Calculated properties

1. rocksalt BaSe [Fm$\bar{3}$m]: AM05 a 6.585 Å [observed: a = 6.59 Å (powder, X-ray diffraction)]
2. RuSe2 [Pa-3]: DFT-PBE E$_{form}$ -0.42 eV atom⁻¹ [observed: formation enthalpy -160 kJ/mol (at 298 K, from decomposition pressures)]
3. zincblende GaAs [F$\bar{4}$3m]: PBE+D3 V/N 22.8 Å³/atom [observed: volume 22.59 Å³/atom (diffraction)]
4. InCsTe$_{2}$ [C2/c]: revPBE+D3 (remark: it relaxed far from the starting structure) calculated E$_{g}$^dir 1.54 eV
5. NiLa [Cmcm]: DFT (r2SCAN) cohesive energy E$_{coh}$ 4.54 eV atom⁻¹
6. Bi$_{2}$Sr$_{2}$O$_{5}$ [Pnma]: r2SCAN+rVV10 V/N 18.5 Å³/atom
7. zincblende GaN: DFT-PBEsol V/N 11.4 Å³/atom [observed: GaN (P63mc): volume 11.52 Å³/atom (diffraction)]
8. delafossite CuFeO2 [R-3m]: AM05 (remark: the same as without the splitting, since it is a metal in AM05) frequency of the highest optical mode at Γ with LO–TO splitting 673 cm^-1
9. VAgK$_{2}$S$_{4}$ [Fddd], on the r2SCAN+rVV10 structure: PBEsol-1/2 calculated bandgap energy 1.87 eV
10. cubic BaZrO3 [Pm-3m]: HSEsol (remark: without LO-TO splitting) highest Γ-point phonon frequency 519 cm^-1 [observed: highest zone-centre phonon 516 cm⁻¹ (cubic perovskite, single crystal, infrared reflectivity with Kramers-Kronig analysis)]
11. CrS [C2/c]: PBE+U a 4.066 Å, b-axis length 5.911 Å, unit cell dimension c 6.344 Å, angle β between lattice vectors a and c 106.11 deg
12. Cu$_{2}$PbO$_{2}$ [C2/c], on the r2SCAN structure: HSE06 with spin-orbit coupling calculated E$_{g}$^dir 1.62 eV [observed: band gap 1.7 eV (powder, optical measurement)]
13. C [Fd$\bar{3}$m]: revPBE static k value 5.9 [observed: static permittivity 5.6 (diamond, at MHz)]
14. Na2ZnSn2S6 [Fdd2]: DFT (r2SCAN) a 13.058 Å, b-axis length 23.703 Å, unit cell dimension c 7.329 Å [observed: a = 12.951, b = 23.58, c = 7.285 Å (293 K, diffraction, on the paper's own axes)]
15. VTbO$_{4}$ [I4$_{1}$/amd]: DFT (LDA) a 7.067 Å, unit cell dimension c 6.195 Å [observed: a = 7.177, c = 6.329 Å]
16. Mn$_{2}$SrAs$_{2}$ [P$\bar{3}$m1]: LAK E$_{form}$ -0.88 eV atom⁻¹
17. zircon-type VYbO$_{4}$: vdW-DF2 net spin moment 0.17 μB/atom
18. cubic FeGe: r2SCAN+D3 sound velocity, longitudinal 5.35 km/s, v$_{T}$ 3.15 km/s, T$_{D}$ 446 K [observed: Debye temperature 390 K (cubic B20, single crystal, calorimetric, low-temperature specific heat)]
19. AuCu3-type Pt$_{3}$Tm: DFT (LDA) V/N 15.9 Å³/atom [observed: volume 16.48 Å³/atom (diffraction)]
20. chalcostibite CuSbS$_{2}$: RPBE (remark: without LO-TO splitting) highest Γ-point phonon frequency 311 cm^-1 [observed: CuSbS2 (chalcostibite, Pnma): highest zone-centre phonon 335 cm⁻¹ (film, Raman)]
21. Ruddlesden–Popper Ti$_{2}$Sr$_{3}$O$_{7}$ [I4/mmm]: r2SCANh a 3.892 Å, unit cell dimension c 20.294 Å [observed: a = 3.9 Å (Ruddlesden-Popper n=2)]
22. C15 Rh$_{2}$La [Fd$\bar{3}$m]: DFT-PBE E$_{form}$ -0.68 eV atom⁻¹
23. Ni2SiO4 [Fd-3m]: rev-vdW-DF2 C$_{33}$ 339 GPa, C$_{44}$ 85.0 GPa, C$_{66}$ 85.0 GPa [observed: C44 106 GPa (spinel, single crystal, 298 K)]
24. orthorhombic Ruddlesden–Popper Ni$_{3}$La$_{4}$O$_{10}$ [Cmce]: revPBE sound velocity, longitudinal 5.04 km/s, v$_{T}$ 2.67 km/s, T$_{D}$ 377 K [observed: Ni3La4O10 (trilayer Ruddlesden-Popper, monoclinic P21/a, P21/c): Debye temperature 450 K (single crystal, calorimetric, low-temperature heat capacity fit)]